DFT results

TiV$_{2}$ (Fd$\bar{3}$m, #227) was studied in PET-OMat-S (machine-learned potential) (remark: without LO-TO splitting), where its maximum zone-center phonon frequency (no LO-TO splitting) equals 304 cm^-1.

Sc4NiCu3 (P4/mmm) was studied in PBEsol (remark: without LO-TO splitting), where its maximum zone-center phonon frequency (no LO-TO splitting) equals 256 cm^-1.

AgH$_{6}$RhSr (F$\bar{4}$3m, #216) was studied in PET-OMAD-S (machine-learned potential) (remark: without LO-TO splitting), where its maximum zone-center phonon frequency (no LO-TO splitting) equals 1893 cm^-1.

ZnSe (zinc monoselenide) (Fm$\bar{3}$m, #225) (+1% (001) biaxial strain) was studied in PBEsol (remark: without LO-TO splitting), where its maximum zone-center phonon frequency (no LO-TO splitting) equals 103 cm^-1. Measurements on unstrained ZnSe (zinc blende, F-43m) find a highest zone-centre phonon of 205 cm⁻¹ (powder, 300 K, Raman scattering).

Within r2SCAN+D3(BJ), rhombohedral perovskite lanthanum gallium oxide (uniaxial [1$\bar{1}$00] strain of +3.6%) (remark: without LO-TO splitting) is found to have a maximum zone-center phonon frequency (no LO-TO splitting) of 710 cm^-1.

S$_{2}$Sb (C2/m, #12) (+0.5% (001) biaxial strain) was studied in HSE06+D3(BJ) (remark: without LO-TO splitting), where its maximum zone-center phonon frequency (no LO-TO splitting) equals 515 cm^-1.

ZnWO$_{4}$ (zinc tungsten oxide) (P2/c, #13) (uniaxial [010] strain of -1%) was studied in MACE-MPA-0+D3(BJ) (machine-learned potential) (remark: without LO-TO splitting), where its maximum zone-center phonon frequency (no LO-TO splitting) equals 856 cm^-1. Experimentally, unstrained ZnWO4 (wolframite, monoclinic, P2/c) has a highest zone-centre phonon of 908 cm⁻¹ (powder, 300 K, Raman scattering).

Within GAM, As$_{2}$In$_{5}$NP$_{2}$ (R3m, #160) (pressure: 4 GPa) (remark: without LO-TO splitting) is found to have a maximum zone-center phonon frequency (no LO-TO splitting) of 488 cm^-1.